Formula & Space group & experimental value & Functional & V/N [Å3/atom] \\
\hline
VNi3 & Pmmn & VNi3 (I4/mmm): volume = 11.31 Å³/atom (diffraction) & r²SCAN & 11 \\
MnPd9Te2 & P4/mmm & - & r²SCAN & 16 \\
Mg8RuAg2 & Immm & - & r²SCAN & 19 \\
La2Cu3SnGe4 & P-4m2 & - & r²SCAN & 20 \\
Y3NCl6 & P-1 & - & r²SCAN & 24 \\
Cu6Ga & R-3 & - & r²SCAN & 12 \\
RbLu(CO3)2 & C2/c & - & r²SCAN & 13 \\
K2CdSb2 & C2/m & - & r2SCAN+rVV10 & 33 \\
Ca2CuHfSe5 & Cmc21 & - & r²SCAN & 23 \\
Pb2NiNpO8 & Cmmm & - & r2SCAN+U & 13 \\
CaMgIn & I4/mmm & - & r²SCAN & 28 \\
Ba4Mn2PtO10 & Cmce & - & r2SCAN+U & 14 \\
C3H6CdO6 & C2/c & volume = 9.90 Å³/atom (293 K, diffraction) & r2SCAN+rVV10 & 10 \\
TiNiPtZn & I-4m2 & - & r²SCAN & 14 \\
Ta4NiSi & P4/mcc & - & r²SCAN & 16 \\
C3H8ClNO4 & P2_1/c & volume = 9.71 Å³/atom (293 K, diffraction) & r2SCAN+rVV10 & 9 \\
La6IrTe5 & C2/m & - & r2SCAN+rVV10 & 33 \\
K2Zr7Cl18 & P-1 & K2Zr7Cl18 (R-3): volume = 24.97 Å³/atom (diffraction) & r2SCAN+rVV10 & 24 \\
C13H12MnN8 & P-1 & - & r2SCAN+rVV10 & 10 \\
MgMoNi14 & P4/mmm & - & r²SCAN & 11 \\
LaZnAlGe2 & P3m1 & - & r²SCAN & 22 \\
EuMn7O12 & Im-3 & - & r2SCAN+U & 10 \\
Li2NpGeSe4 & P2/m & - & r²SCAN & 23 \\
Ti2Mn2CoIrGe2 & P-4m2 & - & r²SCAN & 13 \\
Ta2NiP & Amm2 & - & r²SCAN & 14 \\
CoNiSn4 & P4/mmm & - & r²SCAN & 20 \\
Ag2PO4 & P-1 & - & r²SCAN & 14 \\
ZrPd12Au6 & R-3 & - & r²SCAN & 16 \\
YV2Ge2 & I4/mmm & - & r²SCAN & 18 \\
Sn2GeTe3 & P-3m1 & - & r2SCAN+rVV10 & 30 \\
NbV2Rh3 & P4/mmm & - & r²SCAN & 14 \\
ZnGaSn & I4mm & - & r²SCAN & 20 \\